First-principles data

Q: What does HSE06 give for Cd(SO<sub>2</sub>)<sub>2</sub>(AsF<sub>6</sub>)<sub>2</sub> (Fdd2, no. 43)?
A: The computed energy gap is 5.08 eV.

Task: estimate the r²SCAN result for La<sub>3</sub>Ag<sub>2</sub>In<sub>4</sub> (C2/m, no. 12).
Answer: computed energy gap 0.00 eV

Q: What does HSE06 give for NaSn<sub>4</sub>(PO<sub>4</sub>)<sub>3</sub> (R3c, no. 161)?
A: The computed energy gap is 4.84 eV.

Task: estimate the r²SCAN result for Ca<sub>4</sub>ZnGa<sub>2</sub> (R-3m, no. 166).
Answer: computed energy gap 0.00 eV

Q: What does r²SCAN+U+rVV10 give for MnScInBr<sub>6</sub> (P312, no. 149)?
A: The computed energy gap is 2.21 eV.

Q: What does HSE06 give for Rb<sub>2</sub>KPu<sub>3</sub>O<sub>12</sub> (R-3m, no. 166)?
A: The computed energy gap is 2.49 eV.

Task: estimate the r²SCAN result for Ti<sub>3</sub>Ga<sub>2</sub>Sn (Cmmm, no. 65).
Answer: computed energy gap 0.00 eV

Q: What does r²SCAN give for SrMg<sub>9</sub>Pt<sub>2</sub> (I4<sub>1</sub>/amd, no. 141)?
A: The computed energy gap is 0.00 eV.

Task: estimate the r²SCAN result for Co<sub>3</sub>Zn<sub>2</sub>Ge (C2/m, no. 12).
Answer: computed energy gap 0.00 eV

Q: What does r²SCAN give for Sc2Ir5InSi2 (P4/mbm)?
A: The computed energy gap is 0.00 eV.

Task: estimate the HSE06 result for KMgAuTe<sub>2</sub> (Cmme, no. 67).
Answer: computed energy gap 2.65 eV

Task: estimate the r²SCAN result for Rb<sub>2</sub>Y<sub>2</sub>NpO<sub>6</sub> (C2/m, no. 12).
Answer: computed energy gap 1.61 eV

Task: estimate the HSE06 result for Cs3Fe2Br9 (P63/mmc).
Answer: computed energy gap 2.54 eV

Task: estimate the HSE06 result for Na2PuZr2Te6 (C2/m).
Answer: computed energy gap 0.00 eV

Task: estimate the r²SCAN+rVV10 result for C<sub>13</sub>H<sub>13</sub>F<sub>3</sub>N<sub>2</sub>O<sub>2</sub> (P-1, no. 2).
Answer: computed energy gap 3.36 eV

Task: estimate the HSE06 result for Na<sub>3</sub>Mg(CO<sub>3</sub>)(PO<sub>4</sub>) (P2<sub>1</sub>/m, no. 11).
Answer: computed energy gap 6.52 eV

Task: estimate the r²SCAN result for PdPtB (Pmn2<sub>1</sub>, no. 31).
Answer: computed energy gap 0.00 eV

Q: What does HSE06 give for Ba<sub>6</sub>N<sub>3</sub>H<sub>2</sub>Cl (P-3m1, no. 164)?
A: The computed energy gap is 1.94 eV.

Q: What does r²SCAN give for Ni<sub>12</sub>Cu<sub>2</sub>Si<sub>7</sub> (P-6, no. 174)?
A: The computed energy gap is 0.00 eV.

Q: What does r²SCAN give for Ba2Sr2PdAu2 (C2/m)?
A: The computed energy gap is 0.00 eV.

Q: What does HSE06 give for SmGdO2Cl2 (P4mm) (remark: 4f levels left out)?
A: The computed energy gap is 6.21 eV.

Q: What does HSE06 give for FrReO<sub>4</sub> (I4<sub>1</sub>/a, no. 88)?
A: The computed energy gap is 5.96 eV.

Task: estimate the r²SCAN result for YAg2Sn2 (P4/nmm).
Answer: computed energy gap 0.00 eV

Q: What does r²SCAN+U give for strontium iron tungstate (P-1, no. 2)?
A: The computed energy gap is 1.66 eV.

Q: What does HSE06 give for NaMnPaS<sub>4</sub> (Imma, no. 74)?
A: The computed energy gap is 2.21 eV.

Task: estimate the r²SCAN+rVV10 result for Tl<sub>2</sub>SrCeS<sub>4</sub> (P2/m, no. 10).
Answer: computed energy gap 0.41 eV

Task: estimate the HSE06 result for Cs<sub>2</sub>SnSe<sub>3</sub> (C2/m, no. 12).
Answer: computed energy gap 2.80 eV

Task: estimate the HSE06 result for Na10O3Cl4 (I4/mmm).
Answer: computed energy gap 3.57 eV

Task: estimate the r²SCAN result for CaIrPdSn<sub>2</sub> (P4/nmm, no. 129).
Answer: computed energy gap 0.00 eV

Q: What does HSE06 give for bismuth nickelate (P2<sub>1</sub>/m, no. 11)?
A: The computed energy gap is 1.49 eV.
Experimentally, BiNiO3 (triclinic distorted perovskite, P-1) has a band gap of 1.1 eV (powder, soft X-ray emission and absorption).

Q: What does HSE06 give for C<sub>6</sub>H<sub>4</sub>N<sub>4</sub>O<sub>2</sub>Zn (P2<sub>1</sub>2<sub>1</sub>2<sub>1</sub>, no. 19)?
A: The computed energy gap is 4.29 eV.

Q: What does r²SCAN+rVV10 give for C12H12N2O4 (P-1)?
A: The computed energy gap is 3.36 eV.